DFT results

Task: estimate the diffusion Monte Carlo on cohesion (with LDA's fixed nodes) result for hydrogen bromide phase III.
Answer: DMC cohesive energy 2.16 eV per atom

Q: What does r²SCAN+U give for Cs2ZnVF6 (Fm-3m)?
A: The mass density is 5.38 g/cm³ and the ΔE vs. competing phases is 57 meV per atom.

Q: What does DD-r²SCANH with spin-orbit coupling give for LiCd2InTe4 (I-42m, tetragonal)?
A: The calculated energy gap is 2.1 eV.

Task: estimate the DFT (r2SCAN) result for Mn3SbTe2 (Cmcm, orthorhombic).
Answer: formation energy -0.4 eV per atom

Task: estimate the DFT (PBE) result for LaCuAs (P6_3/mmc, hexagonal).
Answer: formation energy -0.9 eV per atom

Task: estimate the DFT (r2SCAN) result for Ca2Fe3O8 (C2).
Answer: mass density 4.17 g/cm³, ΔE vs. competing phases 19 meV per atom and cohesion energy 5.20 eV per atom

Task: estimate the DFT (r2SCAN) result for TiNb (Pm-3m, cubic).
Answer: mass density 6.60 g/cm³, ΔE vs. competing phases 89 meV per atom, cohesion energy 5.47 eV per atom and N(E_F) 1.33 per eV per atom

In the lab, Tl2O (R-3m) shows a density of 10.36 g/cm³ (rhombohedral).
Task: estimate the DFT (r2SCAN) result for thallium(I) oxide (Tl2O) (R-3m, rhombohedral).
Answer: mass density 9.81 g/cm³ and ΔE vs. competing phases -96 meV per atom

In the lab, NaAuSn (Pnma) shows a volume of 22.83 Å³/atom (diffraction).
Q: What does DFT (r2SCAN) give for NaAuSn (Pnma)?
A: The V/N is 23 Å³/atom.

When CsHgCl3 (P21/c) is measured, the volume is 31.11 Å³/atom (diffraction).
Task: estimate the r²SCAN+rVV10 result for CsHgCl3 (P4/mmm, tetragonal).
Answer: V/N 30 Å³/atom

Q: What does DFT (r2SCAN) give for Na4FeO3 (Pmmn, orthorhombic)?
A: The maximum local magnetic moment is 3.14 μ_B, the J_s is 0.00 T and the energy of the lowest non-ferromagnetic order relative to the ferromagnetic state is -24.4 meV per magnetic atom.

Q: What does r²SCAN+rVV10 give for Tl2Co3S4 (Ibam, orthorhombic)?
A: The mass density is 6.29 g/cm³, the ΔE vs. competing phases is 39 meV per atom and the cohesion energy is 3.98 eV per atom.

Task: estimate the DFT (r2SCAN) result for distrontium cuprate (Sr2CuO3) (Pmmm, orthorhombic).
Answer: magnetic moment per atom 0.0 Bohr magnetons per atom

Task: estimate the r²SCANh result for Lu3Hf4Nb3O20 (P-1, triclinic).
Answer: formation energy -3.6 eV per atom

Q: What does r²SCAN+rVV10 give for Na2ZnSiS4 (I-4, tetragonal)?
A: The mass density is 2.58 g/cm³, the ΔE vs. competing phases is 20 meV per atom and the cohesion energy is 3.75 eV per atom.

Task: estimate the hybrid DFT (HSE06) result for Zr2I3Br (P2_1/m, monoclinic).
Answer: calculated energy gap 0.6 eV

Q: What does r²SCAN+U+rVV10 give for Co2TeO6 (P2_1/c, monoclinic)?
A: The formation energy is -1.1 eV per atom.

Task: estimate the DFT (PBE) result for NaMgCoH6 (F-43m).
Answer: calculated smallest valence-to-conduction band separation at the same k-point 2.14 eV

Q: What does r²SCAN+U give for MnTcO4 (P-1, triclinic)?
A: The magnetic moment per atom is 0.0 Bohr magnetons per atom.

Task: estimate the DFT (r2SCAN) result for MnNiSi (F-43m, cubic).
Answer: formation energy -0.3 eV per atom

Task: estimate the DFT (r2SCAN) result for La2SnI2 (P-3m1).
Answer: formation energy -1.4 eV per atom

Task: estimate the DFT (r2SCAN) result for Cs2TlYF6 (Fm-3m, cubic).
Answer: formation energy -3.3 eV per atom

Task: estimate the DFT (PBE) result for Heusler Ru2MnSi.
Answer: maximum local magnetic moment 2.94 μ_B, J_s 0.00 T, absolute DOS spin polarization at E_F 0.0 % and energy of the lowest non-ferromagnetic order relative to the ferromagnetic state -37 meV per magnetic atom

Task: estimate the DFT (r2SCAN) result for BaPbHgF6 (P3m1, trigonal).
Answer: ε_elec from r2SCAN 2.90

Task: estimate the r²SCAN+U result for NaNi2O4 (P2/m, monoclinic) (remark: the magnetic order is undecided).
Answer: magnetic moment per atom 0.0 Bohr magnetons per atom

Task: estimate the DFT (r2SCAN) result for Sr3SnSe4 (Pmn2_1, orthorhombic).
Answer: mass density 4.71 g/cm³ and cohesion energy 4.24 eV per atom

When KNb4O6 (P4/mmm) is measured, the volume is 12.86 Å³/atom (diffraction).
Q: What does DFT (PBE) give for KNb4O6 (P4/mmm, tetragonal)?
A: The V/N is 13 Å³/atom.

Measurements on NaFeF4 (NaNbO2F2 type, P21/c) find a density of 3.28 g/cm³ (single crystal, measured density).
Task: estimate the r²SCAN+U result for sodium tetrafluoroferrate (NaFeF4) (I4_1md, tetragonal).
Answer: mass density 3.41 g/cm³ and ΔE vs. competing phases 37 meV per atom

Task: estimate the hybrid DFT (HSE06) result for AgMn2FeSe4 (I-42m, tetragonal).
Answer: calculated energy gap 1.6 eV

Q: What does DFT (PBE) give for Cu2B3S2 (I4/m, tetragonal)?
A: The V/N is 16 Å³/atom.

Q: What does DFT (r2SCAN) give for Co21Ir2Pt6 (C2/m, monoclinic) (remark: the magnetic order is undecided)?
A: The magnetic moment per atom is 1.5 Bohr magnetons per atom.

Task: estimate the r²SCAN+U result for FeWF6 (P-1, triclinic).
Answer: maximum local magnetic moment 3.45 μ_B, J_s 0.21 T and energy of the lowest non-ferromagnetic order relative to the ferromagnetic state -25 meV per magnetic atom